DFT results

CaBeBCN (space group Fmmm) by DFT (r2SCAN) -> calculated smallest valence-to-conduction band separation at the same k-point 1.63 eV
BiCuSe2 (space group Pnma) by HSE06+D3 -> calculated smallest valence-to-conduction band separation at the same k-point 1.35 eV, crystallographic density Dx 7.56 g cm⁻³, energy above the convex hull of competing phases 18 meV per atom
wurtzite HgS (space group P6_3mc) by hybrid DFT (HSE06) -> calculated smallest valence-to-conduction band separation at the same k-point 0.46 eV; vs experiment: HgS (α, P3121): band gap 2.03 eV (direct)
rock-salt GaN (space group Fm-3m) by r2SCANh -> calculated smallest valence-to-conduction band separation at the same k-point 4.24 eV, calculated electronic band gap Eg with SOC included 1.95 eV, crystallographic density Dx 7.49 g cm⁻³, energy above the convex hull of competing phases 477 meV per atom; vs experiment: GaN (P63mc): band gap 3.34 eV, band gap 3.39 eV (bulk); GaN (wurtzite, P63mc): density 6.15 g/cm³
CuAlS2 (space group Pmc2_1) by hybrid DFT (HSE06) -> calculated smallest valence-to-conduction band separation at the same k-point 2.93 eV, crystallographic density Dx 3.44 g cm⁻³, energy above the convex hull of competing phases 12 meV per atom; vs experiment: CuAlS2 (I-42d): density 3.45 g/cm³; CuAlS2 (chalcopyrite, I-42d): band gap 3.46 eV
ordered GaGeTe0.5Se0.5 (space group R3m) by hybrid DFT (HSE06) -> calculated smallest valence-to-conduction band separation at the same k-point 0.91 eV, calculated electronic band gap Eg with SOC included 0.84 eV
RbLi2I3 (space group Pmn21) by hybrid DFT (HSE06) -> calculated smallest valence-to-conduction band separation at the same k-point 4.65 eV
In7B6Se6 (space group R-3) by hybrid DFT (HSE06) -> calculated smallest valence-to-conduction band separation at the same k-point 0.92 eV
Li6ZnO4 (space group P4_2/nmc) by hybrid DFT (HSE06) -> calculated smallest valence-to-conduction band separation at the same k-point 5.50 eV
Si3P2 (space group C2/m) by hybrid DFT (HSE06) -> calculated smallest valence-to-conduction band separation at the same k-point 2.01 eV, crystallographic density Dx 2.13 g cm⁻³, energy above the convex hull of competing phases 32 meV per atom
Ga6W11Te5Se6S17 (space group P3) by hybrid DFT (HSE06) -> calculated smallest valence-to-conduction band separation at the same k-point 1.01 eV
Zn2SiO4-I by hybrid DFT (HSE06) -> calculated smallest valence-to-conduction band separation at the same k-point 4.83 eV; vs experiment: band gap 5.4 eV (willemite)
ordered TiNI0.5Cl0.5 (space group Pmma) by hybrid DFT (HSE06) -> calculated smallest valence-to-conduction band separation at the same k-point 0.95 eV
As2Te2Se (space group R-3m) by HSE06+D3 -> calculated smallest valence-to-conduction band separation at the same k-point 0.70 eV, calculated electronic band gap Eg with SOC included 0.38 eV, crystallographic density Dx 6.52 g cm⁻³, energy above the convex hull of competing phases -7 meV per atom; vs experiment: As2Te2Se (amorphous): optical gap 1.2 eV (absorption gap extrapolated to 0 K)
MgPdO3 (space group R3c) by hybrid DFT (HSE06) -> calculated smallest valence-to-conduction band separation at the same k-point 2.17 eV
RaSrCu4O8 (space group Cmmm) by hybrid DFT (HSE06) -> calculated smallest valence-to-conduction band separation at the same k-point 2.98 eV, crystallographic density Dx 5.36 g cm⁻³, energy above the convex hull of competing phases 14 meV per atom